DFT results

SnSi5 (P3m1), biaxial ε_∥ = +1.2%, (0001) plane by GFN1-xTB (tight binding) (remark: without LO-TO splitting) -> highest Γ-point phonon frequency 463 cm-1
PbSrHf2O6 (Fm-3m) by SevenNet-0 (machine-learned potential) (remark: without LO-TO splitting) -> highest Γ-point phonon frequency 824 cm-1
tetragonal PbTiO3 (P4mm) by DFT-LDA -> calculated energy band gap 1.59 eV
AuCu3Sn4 (C2/m) by DFT-LDA -> density of states N(E) averaged over approximately E_F ± 0.2 eV 0.315 states/eV per atom
GeSi4C4Sn (Imm2), +2% biaxial strain in the (001) plane by GFN1-xTB (tight binding) -> density of states N(E) averaged over approximately E_F ± 0.2 eV 0.188 states/eV per atom, ΔE vs. the undeformed cell 8.197 meV atom⁻¹, half-trace of the in-plane stress tensor (compression negative) 4.902 GPa
LiMgGa2 (P2/m) by r²SCAN (remark: doubtful) -> volume 16.9 Å³ per atom
cubic Na3PS4, +4.5% [111] uniaxial strain, lateral dimensions fixed by GGA-PBEsol (remark: without LO-TO splitting) -> highest Γ-point phonon frequency 514 cm-1 [lab value: unstrained Na3PS4 (P-421c): highest zone-centre phonon 570 cm⁻¹ (powder, 100 K, Raman)]
ordered In0.25Sc0.25Al0.5N (Cm), in the unit cell of InGaAl2N4 by r²SCAN -> calculated energy band gap 2.74 eV
HfSSe (P3m1), +4.5% shear deformation between [1-100] and [11-20] by DFT-LDA -> ΔE vs. the undeformed cell 7.950 meV atom⁻¹, shear component of the stress tensor 2.574 GPa
W3S5Se, sheet, uniaxial ε = +1.5% along the shortest lattice translation by HSE06@PBE -> calculated energy band gap 2.21 eV
WIr3O8 (P2/m) by r²SCAN -> volume 11.0 Å³ per atom
Ti2NbVO8 (Immm), biaxial ε_∥ = -2.4%, (010) plane by GGA-PBEsol -> unit-cell parameter a 5.755 Å, lattice constant b 6.584 Å, lattice parameter c 6.430 Å, ρ_calc 5.010 g/cm3, mean nearest-neighbour distance 1.927 Å, minimum first-shell distance around Ti 1.924 Å
ordered Ga0.8Al0.2As (Imm2), +2.25% strain applied along the [010] axis by GFN1-xTB (tight binding) -> ΔE vs. the undeformed cell 2.680 meV atom⁻¹, uniaxial normal stress (compression negative) 1.610 GPa
Bi (P4/nmm), pressure: 1.5 GPa by GGA-PBEsol (remark: doubtful: the cell may not be fully relaxed) -> unit-cell parameter a 4.491 Å, lattice parameter c 3.209 Å, ρ_calc 10.73 g/cm3, longest Bi–neighbour distance in the first coordination sphere 3.209 Å, volume change -2.756 % [lab value: Bi (rhombohedral, R-3m) at ambient pressure: density 9803 kg/m³]
TlBiS2 (R-3m), -1.2% strain applied along the [11-20] axis by GGA-PBEsol -> calculated energy band gap 0.18 eV [lab value: unstrained TlBiS2 (R-3m): band gap 0.4 eV]
ZrSn3O8 (P2), on the lattice of Sn3GeO8 by GGA-PBE -> electron effective mass m* 0.31 m_0
HfMoO5 (Pm), biaxial ε_∥ = -3%, (001) plane by GGA-PBE (remark: doubtful: the k-points may have missed a band edge, or a crossing of bands) -> electron effective mass m* 0.68 m_0
W3Ag (Pm-3m) by r²SCAN -> volume 16.0 Å³ per atom
Mn2SbPb (P-6m2), +1% biaxial strain in the (0001) plane by PET-OMat-S (machine-learned potential) -> ΔE vs. the undeformed cell 1.546 meV atom⁻¹, half-trace of the in-plane stress tensor (compression negative) 1.174 GPa
Fe3PtNi2 (P4/mmm), in the unit cell of Fe3PtPd2 by GGA-PBE -> mean nearest-neighbour distance 2.655 Å, Ni-site bond length averaged over the 12 nearest neighbours 2.668 Å
ordered HfSn0.5Si0.5O4 (I-4m2) by GW (G0W0@PBE) -> calculated minimum direct energy gap 5.177 eV
Ge3SSeTe (P3m1) by GGA-PBEsol -> volume 22.3 Å³ per atom
wurtzite BP (P63mc) by GGA-PBEsol -> G_VRH 164.1 GPa, polycrystalline Young's modulus (Hill) 372.2 GPa, elastic stiffness constant C11 413.1 GPa, elastic stiffness constant C12 62.97 GPa, elastic stiffness constant C13 27.69 GPa [lab value: BP (F-43m): shear modulus 157 GPa (polycrystal, derived from nanoindentation modulus and X-ray bulk modulus), Young's modulus 324 GPa]
K2PtF6 (P-3m1) by SevenNet-0 (machine-learned potential) -> volume 15.9 Å³ per atom [lab value: volume 14.81 Å³/atom (diffraction)]
ordered In0.5Al0.5P0.5As0.5 (Pmm2) by GGA-PBE -> G_VRH 34.94 GPa, polycrystalline Young's modulus (Hill) 88.79 GPa, ν_VRH 0.271, Vickers hardness predicted by an empirical model 5.277 GPa, v_L (polycrystal) 5.174 km s⁻¹
MgZn5O6 (R3) by GGA-PBEsol -> electron effective mass m* 0.18 m_0
AgCuSe (Cmcm), +5.4% shear strain between [001] and [100] by r²SCAN -> ΔE vs. the undeformed cell 1.877 meV atom⁻¹, shear component of the stress tensor 0.560 GPa
B2 PdAl, biaxial ε_∥ = -0.5%, (110) plane by GGA-PBEsol -> density of states N(E) averaged over approximately E_F ± 0.2 eV 0.309 states/eV per atom, average Fermi velocity 10.64 10⁵ m/s, ΔE vs. the undeformed cell 0.580 meV atom⁻¹, half-trace of the in-plane stress tensor (compression negative) -1.361 GPa
BiVO4 (P4/nbm), biaxial ε_∥ = -2%, (001) plane by HSE -> calculated minimum direct energy gap 2.268 eV
alpha-MnS (Fm-3m), +1.2% biaxial strain in the (001) plane by GGA-PBE (remark: not the ground state) -> density of states N(E) averaged over approximately E_F ± 0.2 eV 0.487 states/eV per atom, average Fermi velocity 5.283 10⁵ m/s, degree of spin polarisation around E_F 3.77 %, highest spin magnetic moment among all atomic sites 4.077 μ_B, ΔE vs. the undeformed cell 1.501 meV atom⁻¹, half-trace of the in-plane stress tensor (compression negative) 1.145 GPa [lab value: unstrained MnS (α, Fm-3m): ordered moment 5 μB (for Mn, 4.2 K)]
alpha-Mg by RPBE+D3 -> density of states N(E) averaged over approximately E_F ± 0.2 eV 0.436 states/eV per atom
W3TlO9 (P6mm) by GGA-PBE -> density of states N(E) averaged over approximately E_F ± 0.4 eV 0.144 states/eV per atom